Simulation summary

PBEsol run on CdGe2O10Si2Zn (space group C2, #5) finished: Γ-point frequency of the computational cell's topmost phonon branch = 900.7 1/cm
r²SCAN+D3(BJ) run on BrCl2I (space group Cm, #8) (remark: doubtful: this method may have relaxed the cell to another structure than the given one) finished: Γ-point frequency of the computational cell's topmost phonon branch = 301.4 1/cm
r²SCAN+D3(BJ)-ATM run on Be3ZnTe4 (space group P-43m) finished: Γ-point frequency of the computational cell's topmost phonon branch = 502.0 1/cm, mixing energy relative to ZnTe and BeTe in the F-43m structure = 17.49 meV atom⁻¹
SevenNet-l3i5 (machine-learned potential) run on Au2NiPdSn8 (space group I4/mmm, #139) finished: Γ-point frequency of the computational cell's topmost phonon branch = 109.8 1/cm, mixing energy relative to PdAuSn4 and NiAuSn4 in the P4/mmm structure = -0.440 meV atom⁻¹
r2SCAN run on Lu5O12ScTa (space group P1, #1) finished: Γ-point frequency of the computational cell's topmost phonon branch = 781.4 1/cm, mixing energy relative to Sc6TaO12 and Lu6TaO12 in the R-3 structure = 3.234 meV atom⁻¹
r2SCAN run on Sr3FeO (space group Pm-3m) (remark: doubtful: the run may have ended in a false, metastable or unconverged electronic or spin state) finished: Γ-point frequency of the computational cell's topmost phonon branch = 237.7 1/cm
r2SCAN run on clinocervantite (O2Sb) finished: Γ-point frequency of the computational cell's topmost phonon branch = 801.2 1/cm
PBEsol run on HgS2Te2Zn3 (space group Cm, #8) finished: Γ-point frequency of the computational cell's topmost phonon branch = 258.6 1/cm, mixing energy relative to HgZn3S4 and HgZn3Te4 in the Cm structure = 68.20 meV atom⁻¹
PBEsol run on BiGa2Sb (space group P-4m2, #115) finished: Γ-point frequency of the computational cell's topmost phonon branch = 203.1 1/cm, mixing energy relative to GaSb and GaBi in the F-43m structure = 7.039 meV atom⁻¹
PBEsol run on AgBaS2ScTe (space group Cmcm, #63) finished: Γ-point frequency of the computational cell's topmost phonon branch = 282.5 1/cm
PBEsol run on F4MnRb2 (space group I4/mmm, #139) finished: Γ-point frequency of the computational cell's topmost phonon branch = 443.6 1/cm
PET-OMAD-S (machine-learned potential) run on Ag4InLa2Zn3 (space group Amm2, #38) (remark: doubtful: it relaxed to a cell whose proportions differ from the given one's by over 8%) finished: Γ-point frequency of the computational cell's topmost phonon branch = 215.2 1/cm, mixing energy relative to LaAg2Zn2 and LaAg2In2 in the I4/mmm structure = -2.583 meV atom⁻¹
PBEsol run on CdCl3 (space group C2, #5) finished: Γ-point frequency of the computational cell's topmost phonon branch = 288.1 1/cm
HSE06 run on Hg2MgZn3S6 (space group Cm) finished: Γ-point frequency of the computational cell's topmost phonon branch = 356.9 1/cm, mixing energy relative to HgZn2S3 and HgMg2S3 in the R3m structure = 3.079 meV atom⁻¹
HSE06 run on BaMg2Se3 (space group Immm, #71) finished: Γ-point frequency of the computational cell's topmost phonon branch = 288.8 1/cm
rVV10 run on alpha-GeS finished: Γ-point frequency of the computational cell's topmost phonon branch = 308.5 1/cm
PBEsol run on BrF2K (space group C2/m, #12) finished: Γ-point frequency of the computational cell's topmost phonon branch = 459.0 1/cm
r²SCAN+D3(BJ)-ATM run on defect stannite Ga2Se4Zn finished: Γ-point frequency of the computational cell's topmost phonon branch = 274.4 1/cm
HSE06 run on BiNa2SeTe3Y (space group Pm, #6) finished: Γ-point frequency of the computational cell's topmost phonon branch = 183.6 1/cm, mixing energy relative to Na2YBiSe4 and Na2YBiTe4 in the P2/m structure = 3.928 meV atom⁻¹
r2SCAN run on Cs2ThCl4IBr (space group Cm) finished: Γ-point frequency of the computational cell's topmost phonon branch = 283.0 1/cm, mixing energy relative to Cs2ThCl4Br2 and Cs2ThCl4I2 in the C2/m structure = 4.042 meV atom⁻¹
PET-MAD-S 1.6 (machine-learned potential) run on MoN2RuV2 (space group C2, #5) finished: Γ-point frequency of the computational cell's topmost phonon branch = 739.9 1/cm
PET-MAD-S 1.6 (machine-learned potential) run on Sn3SeS2 (space group C2/m) finished: Γ-point frequency of the computational cell's topmost phonon branch = 192.2 1/cm
PBEsol run on MoO12W3 (space group P4, #75) finished: Γ-point frequency of the computational cell's topmost phonon branch = 1049 1/cm
MACE-MPA-0 (machine-learned potential) run on Si2Ta (space group Fddd, #70) finished: Γ-point frequency of the computational cell's topmost phonon branch = 360.4 1/cm
PBEsol run on In2Ni (space group Fm-3m, #225) finished: Γ-point frequency of the computational cell's topmost phonon branch = 199.1 1/cm
r2SCAN run on LaNaTe2 (space group R-3m, #166) finished: Γ-point frequency of the computational cell's topmost phonon branch = 155.8 1/cm
SevenNet-l3i5 (machine-learned potential) run on Cl4F2TiZr (space group I4/mmm, #139) finished: Γ-point frequency of the computational cell's topmost phonon branch = 399.9 1/cm
HSE06 run on Mg3STe2 (space group Imm2, #44) finished: Γ-point frequency of the computational cell's topmost phonon branch = 325.0 1/cm
PET-OMat-S (machine-learned potential) run on Ni2AlGe (space group P4/mmm) finished: Γ-point frequency of the computational cell's topmost phonon branch = 308.6 1/cm
PET-OMat-S (machine-learned potential) run on NaBiS2 (space group R-3m) finished: Γ-point frequency of the computational cell's topmost phonon branch = 252.6 1/cm
r2SCAN run on MnCu2SiS4 (space group Pmn21) finished: Γ-point frequency of the computational cell's topmost phonon branch = 512.1 1/cm, maximum local spin moment = 4.320 Bohr magnetons [expt.: ordered moment = 4.1 μB (for Mn, 2 K, neutron powder diffraction)]
PET-OMat-S (machine-learned potential) run on HgMg2SeTe2 (space group P1, #1) finished: Γ-point frequency of the computational cell's topmost phonon branch = 267.7 1/cm